EAM (force field) run on hcp elemental silver (P6_3/mmc, no. 194) finished: V/N = 17.0 Å³/atom; vs measured: volume 17.81 Å³/atom (diffraction)
DFT (PBEsol) run on HfW2TiO8 (hafnium tungsten titanium oxide) (Pmmm, no. 47) (remark: doubtful: it includes the strain energy of another functional's geometry) finished: ΔE_f = -2.66 eV per atom
SevenNet-0 (machine-learned potential) run on Ge5Si9 (C2, no. 5), neutral germanium-site vacancy (site 1 of 3), 28-atom cell, Si-rich finished: defect formation enthalpy ΔH_f = 2.35 eV
HSE06@PBE run on aluminium tantalate (I-4m2, no. 119) finished: theoretical minimum direct band gap = 4.431 eV
EAM (force field) run on NiCu2Al intermetallic (F-43m, no. 216), (110)-oriented surface, 6.0 Å film finished: surface energy σ = 1.45 J/m²
rVV10 run on orthorhombic palladium disulfide finished: V/N = 19.8 Å³/atom; vs measured: volume 18.99 Å³/atom (diffraction)
DFT (PBEsol) run on InAlO3 (indium aluminum oxide) (C2/m, no. 12) finished: theoretical density = 5.779 g/cm^3, average nearest-neighbour interatomic distance = 1.927 Å, unit-cell parameter a = 11.21 Å, lattice parameter b = 3.055 Å, unit-cell parameter c = 6.572 Å, conventional-cell β = 104.2 degrees
PBE+D3(BJ) run on BeBr2 (C2/c) finished: theoretical widest band gap in the vicinity of the Fermi level = 5.336 eV, theoretical E_LUMO − E_HOMO = 5.336 eV
DFT (PBE) run on MnCoFe3Ni3 intermetallic (P-4m2, no. 115) finished: theoretical density = 8.272 g/cm^3, average nearest-neighbour interatomic distance = 2.486 Å, unit-cell parameter a = 3.536 Å, unit-cell parameter c = 7.347 Å, average distance from Ni to its 12 nearest neighbors = 2.520 Å, average distance from Fe to its 12 nearest neighbors = 2.547 Å
DFT (PBEsol) run on Mn2IrPt intermetallic (C2/m, no. 12) (remark: not the ground state) finished: unit-cell parameter a = 9.012 Å, lattice parameter b = 5.282 Å, unit-cell parameter c = 7.769 Å, theoretical density = 16.20 g/cm^3, average nearest-neighbour interatomic distance = 2.580 Å, conventional-cell β = 124.2 degrees
PET-OMAD-S (machine-learned potential) run on SnSi2CGe2 (P1), Ga substituting for Sn (next to 2 C and 2 Ge), 1 in 6 finished: substitutional energy = -0.42 eV
PBEsol+U run on Ta3SbO10 (Pm, no. 6), titanium dopant on a tantalum site (site 3 of 3), 1 in 6 finished: net spin magnetic moment per cell = 1 μB, maximum local spin moment = 0.231 μB